Computed values

* B1 CaO: DFT (PBEsol) density 3.419 g/cm³, mean distance to the nearest neighbour 2.388 Å, lattice constant a 4.776 Å, mean distance from the Ca site to its 6 nearest neighbours 2.388 Å; vs lab value: density 3.32 g/cm³ (theoretical density), a = 4.81 Å (powder, X-ray diffraction)
* rhombohedral Al4C3 [R-3m], +1% biaxial strain in the (0001) plane: DFT (PBEsol) elastic constant C33 362.1 GPa, elastic constant C44 105.0 GPa, energy relative to the unstrained cell 2.880 meV/atom, mean in-plane stress, positive in tension 4.145 GPa, Poisson's ratio (Hill average) 0.210, longitudinal speed of sound in a polycrystal 10.17 km/s
* A7 Sb: PBE+D4 volume 29.7 Å³ per atom; vs lab value: volume 30.21 Å³/atom (299 K, diffraction)
* cubic ZrNbMo2 [Fm-3m, No. 225]: DFT (PBEsol) (remark: doubtful) electron-phonon coupling constant λ 0.654
* diamond cubic Si [Fd-3m]: DFT (PBEsol) longitudinal speed of sound in a polycrystal 8.702 km/s, transverse speed of sound in a polycrystal 5.150 km/s, elastic Debye temperature 624.9 K; vs lab value: longitudinal speed of sound 8.43 km/s (approximate), transverse speed of sound 5.35 km/s (298 K, isotropic average from elastic moduli), Debye temperature 658 K (value at 0 K)
* rutile GeO2, -1.2% biaxial strain in the (001) plane: rigid-ion Morse (force field) (remark: without LO-TO splitting) highest zone-center phonon 1001 cm⁻¹; vs lab value: unstrained GeO2 (rutile-type, P42/mnm): highest zone-centre phonon 873 cm⁻¹ (300 K, micro-Raman spectroscopy)
* TaWTi2 [Fm-3m]: DFT (PBEsol) elastic Debye temperature 235.8 K
* tetragonal KCu2Se2 [I4/mmm, No. 139]: PET-OMAD-S (machine-learned potential) shear modulus (Hill average) 16.58 GPa, Young's modulus (Hill average) 43.45 GPa, elastic constant C11 72.73 GPa, elastic constant C12 24.46 GPa, elastic constant C13 28.29 GPa, elastic constant C33 44.42 GPa
* cubic KTaO3 [Pm-3m, No. 221], -1.2% biaxial strain in the (001) plane: HSE06@PBE calculated band gap 3.93 eV; vs lab value: unstrained KTaO3 (Pm-3m): band gap 3.4 eV
* tetragonal K2CdCl4 [I4/mmm, No. 139]: PET-OMat-S (machine-learned potential) shear modulus (Hill average) 7.64 GPa, Young's modulus (Hill average) 20.34 GPa, elastic constant C11 37.11 GPa, elastic constant C12 7.57 GPa, elastic constant C13 13.92 GPa, elastic constant C33 36.34 GPa
* zinc-blende CdTe [F-43m]: GW (G0W0 from PBE) calculated band gap 1.43 eV; vs lab value: band gap 1.5 eV (bulk)
* A15 V3Si [Pm-3n, No. 223]: DFT (PBEsol) density of states within about 0.2 eV of the Fermi level 1.520 states/eV per atom, shear modulus (Hill average) 35.09 GPa, Young's modulus (Hill average) 99.67 GPa, elastic constant C11 231.3 GPa, elastic constant C12 197.1 GPa, elastic constant C44 56.52 GPa; vs lab value: Young's modulus 213 GPa (ultrasonic), C11 287.3 GPa (A15, single crystal, 298 K), C12 120.9 GPa (A15, single crystal, 298 K), C44 81 GPa (300 K)
* Heusler TiRu2Al [Fm-3m]: DFT (r2SCAN) density of states within about 0.2 eV of the Fermi level 0.858 states/eV per atom, mean Fermi velocity 3.433 10⁵ m/s, Drude plasma energy (mean over directions) 4.818 eV, resistivity times mean free path, ρλ (mean over directions) 8.450 10⁻¹⁶ Ω m²
* tetragonal Al2PAs [I-42d, No. 122]: DFT (LDA) (remark: doubtful) electron effective mass 0.31 electron masses
* tetragonal TiNbTaAl5 [P4/mmm, No. 123]: revTPSS volume 16.0 Å³ per atom
* trigonal SiC [P3m1, No. 156], at 2.5 GPa: DFT (PBEsol) change in volume -1.099 %